Simulation summary

ZrGa2-type TiAl2, biaxial ε_∥ = -2%, (100) plane; MS-B86bl; volume: 16 Å³/atom [lab value: unstrained TiAl2 (Cmmm): volume = 16.09 Å³/atom (diffraction)]
HgSnSe in Cmme, +1% biaxial strain in the (001) plane; DFT-LDA; volume: 25 Å³/atom
1T-PtS2 in P-3m1, biaxial ε_∥ = +1.5%, (10-10) plane; optB88-vdW; volume: 20 Å³/atom [lab value: unstrained PtS2 (P-3m1): volume = 18.26 Å³/atom (diffraction)]
LiInTe2 in P-3m1, [11-20] axis strained uniaxially by -0.75%; HSE06 hybrid DFT; volume: 27 Å³/atom
Ti in Fm-3m; PET-OMAD-S (machine-learned potential); volume: 17 Å³/atom [lab value: Ti (P63/mmc): volume = 17.66 Å³/atom (diffraction)]
YAg2In in I4/mmm; TM; volume: 21 Å³/atom [lab value: YAg2In (Fm-3m): volume = 20.66 Å³/atom (diffraction)]
Li4CaSb2 in R-3m; GGA-PBEsol; volume: 21 Å³/atom
Sc3GaO in P6_3/mmc; HSE12s; volume: 17 Å³/atom